PET-MAD-S 1.6 (machine-learned potential) predicts that LuCaNaF6 (P3) (remark: without LO-TO splitting) has a highest-frequency Γ mode without LO–TO splitting of 434 cm^-1.

SevenNet-l3i5 (machine-learned potential) gives MoPtAl (Cmmm) (remark: doubtful: it relaxed to a cell whose proportions differ from the given one's by over 8%; without LO-TO splitting) a highest-frequency Γ mode without LO–TO splitting of 345 cm^-1.

DFT (PBEsol) predicts that Ir2Ni2GeSi (P4mm) (remark: without LO-TO splitting) has a highest-frequency Γ mode without LO–TO splitting of 437 cm^-1.

r2SCAN meta-GGA gives InAlGa4N6 (Cmmm) (uniaxial ε_[001] = +1.6%, ε⊥ = 0) (remark: without LO-TO splitting) a highest-frequency Γ mode without LO–TO splitting of 690 cm^-1.

r2SCAN meta-GGA gives a nanosheet of ZrHfS2Te2 (+1% in-plane uniaxial strain perpendicular to the shortest lattice vector) (remark: doubtful: the k-mesh, or the interpolation on it, may be too coarse; without LO-TO splitting) a highest-frequency Γ mode without LO–TO splitting of 299 cm^-1.

PET-OMat-S (machine-learned potential) gives Bi2Ag2LiRb3 (Pm) (remark: without LO-TO splitting) a highest-frequency Γ mode without LO–TO splitting of 202 cm^-1.

EAM (force field) gives Au2Cu7 (P-31m) (remark: without LO-TO splitting) a highest-frequency Γ mode without LO–TO splitting of 212 cm^-1.

PET-OMAD-S (machine-learned potential) predicts that ScLaMg6 (P4/mmm) (remark: without LO-TO splitting) has a highest-frequency Γ mode without LO–TO splitting of 244 cm^-1.

DFT-LDA predicts that epsilon-FeSi (P213) (at 8 GPa) (remark: without LO-TO splitting) has a highest-frequency Γ mode without LO–TO splitting of 517 cm^-1. In the lab, FeSi (cubic B20, P213) at ambient pressure shows a highest zone-centre phonon of 436 cm⁻¹ (Raman scattering).

EAM (force field) predicts that Cu6Co (R-3) (remark: without LO-TO splitting) has a highest-frequency Γ mode without LO–TO splitting of 262 cm^-1.

PET-MAD-S 1.6 (machine-learned potential) predicts that BiSbTe (Pnma) (remark: without LO-TO splitting) has a highest-frequency Γ mode without LO–TO splitting of 165 cm^-1.

PET-OMAD-S+D3(BJ) (machine-learned potential) gives AlCu2BSe4 (I-4) (remark: without LO-TO splitting) a highest-frequency Γ mode without LO–TO splitting of 563 cm^-1.